compound & space group & system & experiment & method & remark & result \\
\hline
orthorhombic SnTiS$_{4}$ & #74 & (110) face, thickness t = 5.1 Å & - & DFT (PBE) & - & ionisation energy 6.06 eV \\
tetragonal SiO$_{2}$ & #141 & N dopant on an O site (NO), 25% N doping & undoped SiO2 (phase not stated): band gap 9.0 eV (indirect) & DFT (PBE) & - & calculated widest band gap in the vicinity of the Fermi level 4.181 eV \\
monoclinic GaTaAs & #5 & (001) face, thickness t = 18.0 Å & - & MACE-MPA-0 (machine-learned potential) & - & E$_{surf}$ 1.22 J m⁻² \\
monoclinic PdPt$_{3}$Ge$_{2}$Si$_{2}$ & #6 & Ga dopant on a Ge site (GaGe) (site 2 of 2), 12.5% Ga doping & - & DFT-LDA & - & density of electronic states g(E) within roughly 0.4 eV on either side of the Fermi level 0.257 states/eV per atom \\
rhombohedral V$_{2}$O$_{3}$ & - & neutral O vacancy defect ($\mathrm{Va_{O}}$), 40-atom simulation cell, O-rich chemical potentials & - & DFT (r2SCAN) & doubtful: it includes the strain energy of another functional's geometry & formation energy E$_{f}$ 5.68 eV \\
orthorhombic PtPdGeSi & #31 & - & - & LAK & - & density of electronic states g(E) within roughly 0.4 eV on either side of the Fermi level 0.247 states/eV per atom \\
monoclinic MoWGeSi$_{3}$ & #11 & neutral Si antisite on the W site (SiW), supercell size: 24 atoms, reference: pure elements & - & PET-OMAD-S (machine-learned potential) & - & formation energy E$_{f}$ 3.78 eV \\
β-Ga2O3 & C2/m & (100) surface, 17.9 Å film & electron affinity 4 eV (single crystal, (100) face, photoemission spectroscopy) & DFT (PBEsol) & - & electron affinity (EA) 4.86 eV \\
cubic ordered Si$_{0.625}$Ge$_{0.375}$ & #215 & - & - & PW91 & doubtful: it includes the strain energy of another functional's geometry & mixing enthalpy (reference states: Si and Ge, both in space group Fd$\bar{3}$m) 21.69 meV per atom \\
orthorhombic PtCoSi$_{2}$ & #26 & (010) face, thickness t = 11.8 Å & - & MACE-MPA-0 (machine-learned potential) & - & E$_{surf}$ 1.89 J m⁻² \\
AgAl4 & C2/m & (100) surface, 12.3 Å film & - & EAM (force field) & - & E$_{surf}$ 1.08 J m⁻² \\
monoclinic Ta$_{2}$ScYO$_{8}$ & #3 & Nb dopant on a Ta site (NbTa) (site 1 of 2), substitution level 1/4 & - & DFT (PBEsol) & - & lattice parameter a 4.966 Å; b lattice parameter 5.632 Å; cell parameter along the c axis 5.173 Å; mean dopant-site bond length (CN = 6) 2.005 Å; lattice volume change on a per-atom basis -0.331 % \\
orthorhombic CrCS & #31 & (100) face, thickness t = 4.3 Å & - & DFT (PBEsol) & doubtful & calculated smallest valence-to-conduction band gap at the same k-point 0.340 eV \\
rhombohedral ordered Zr$_{0.2}$Ti$_{0.8}$N & #166 & neutral B interstitial ($\mathrm{B_{i}}$), 40-atom host supercell & - & WC & - & density of electronic states g(E) within roughly 0.4 eV on either side of the Fermi level 0.379 states/eV per atom \\
cubic AlCuCo & #216 & (110) face, thickness t = 7.9 Å & - & DFT (PBE) & - & calculated energy gap 0.00 eV \\
2H-SiC & - & (10$\bar{1}$0) face, 10.7 Å layer with hydrogen surface passivation & bulk SiC (3C, F-43m): smallest direct gap 6.0 eV (298 K) & HSE06@PBE & - & calculated smallest valence-to-conduction band gap at the same k-point 4.068 eV \\
orthorhombic PtCo$_{2}$Fe & #47 & (110) face, thickness t = 4.2 Å & - & DFT (r2SCAN) & doubtful: it includes the strain energy of another functional's geometry & E$_{surf}$ 1.86 J m⁻² \\
orthorhombic ordered Hf$_{0.5}$Zr$_{0.5}$O$_{2}$ & #59 & (010) face, thickness t = 3.6 Å & - & DFT (PBEsol) & - & ionisation energy 6.28 eV \\
W3MoSe8 & P-6m2 & Sb substituting for W (site 2 of 2), 1 in 9 & - & DFT (PBEsol) & doubtful: it includes the strain energy of another functional's geometry & ΔE$_{sub}$ 4.08 eV \\
trigonal Al$_{2}$NP & #156 & (11$\bar{2}$0) face, thickness t = 5.2 Å & - & hybrid DFT (HSE06) & - & calculated energy gap 2.31 eV \\
LiZnSb & P63mc & (11-20) surface, 6.5 Å film & - & DFT (PBEsol) & - & electron affinity (EA) 4.17 eV \\
monoclinic Pb$_{6}$S$_{3}$Se$_{2}$Te & #12 & - & - & PET-MAD-S 1.6 (machine-learned potential) & - & Voigt–Reuss–Hill shear modulus 22.21 GPa; aggregate Young's modulus Y (VRH) 55.60 GPa; ν (Hill average) 0.251; polycrystalline longitudinal sound velocity 2.951 km/s; S-wave velocity of the polycrystalline material 1.700 km/s; Debye temperature (elastic) 182.4 K \\
monoclinic NbS$_{2}$Br$_{2}$ & #12 & - & - & DFT (PBE) & - & calculated energy gap 1.37 eV \\
N-phase NbNaO$_{3}$ & - & - & - & SevenNet-l3i5+D3(BJ) (machine-learned potential) & - & C$_{44}$ 30.75 GPa; ν (Hill average) 0.336; polycrystalline longitudinal sound velocity 6.050 km/s; S-wave velocity of the polycrystalline material 3.004 km/s; Debye temperature (elastic) 435.6 K \\
SnGeO4 & Cmmm & - & - & HSE06@PBE & - & calculated energy gap 2.76 eV \\
orthorhombic TiHf$_{2}$C$_{3}$ & #71 & (001) face, thickness t = 9.6 Å & - & DFT (r2SCAN) & doubtful: it includes the strain energy of another functional's geometry & E$_{surf}$ 3.78 J m⁻² \\
Hf2Ti7 & Amm2 & (010) surface, 6.8 Å film & - & PET-OMat-S (machine-learned potential) & - & E$_{surf}$ 1.87 J m⁻² \\
SnSi2O6 & C222 & - & - & DFT (PBEsol) & - & E$_{f}$ -2.31 eV atom⁻¹ \\
beta-quartz BeF$_{2}$ & - & Sb dopant on a Be site (SbBe), substitution level 1/9 & - & DFT (PBE) & - & calculated widest band gap in the vicinity of the Fermi level 2.739 eV; calculated HOMO-LUMO energy gap ΔE$_{HL}$ 1.217 eV \\
monoclinic SnHfSe$_{4}$ & #10 & As dopant on a Se site (AsSe) (next to 2 Hf and 1 Sn), substitution level 1/16 & - & PBE+D3(BJ) & - & ΔE$_{sub}$ 1.55 eV \\
Ga3AlAs3Sb & P3m1 & (11-20) surface, 8.3 Å film & - & DFT (PBE) & - & E$_{surf}$ 0.44 J m⁻² \\
tetragonal Ru$_{2}$TaTi & #123 & (110) face, thickness t = 4.3 Å & - & DFT (PBE) & doubtful & density of electronic states g(E) within roughly 0.2 eV on either side of the Fermi level 0.797 states/eV per atom \\